formula	symmetry	system	method	result	experimental value
BaAg₂GeSe₄	I222	-	MACE-MPA-0 (machine-learned potential)	mean atomic volume 27.6 A^3/atom	volume = 26.44 Å³/atom (diffraction)
Fe₃CoPtNi	P3m1	neutral antisite Co on the Fe sublattice (next to 3 Co, 6 Fe, 3 Ni and 2 Pt), 36 atoms per supercell	r2SCAN+rVV10	density of electronic states g(E) within roughly 0.4 eV on either side of the Fermi level 0.633 states/eV per atom; electron spin polarization in an energy window around E_F -58.89 %; cell spin magnetic moment 66.46 Bohr magnetons; maximum spin magnetic moment on a single atom 2.955 Bohr magnetons	-
Al₅Sb₄Bi	I-4m2	-	PBE	lattice parameter along the a axis 4.433 Å; lattice constant c 31.27 Å	-
matlockite (PbFCl)	P4/nmm	In substituting for Pb, under -1.5% of biaxial strain in the (001) plane, 25% In	mBJ	cell spin magnetic moment 1 Bohr magnetons; maximum spin magnetic moment on a single atom 0.619 Bohr magnetons	-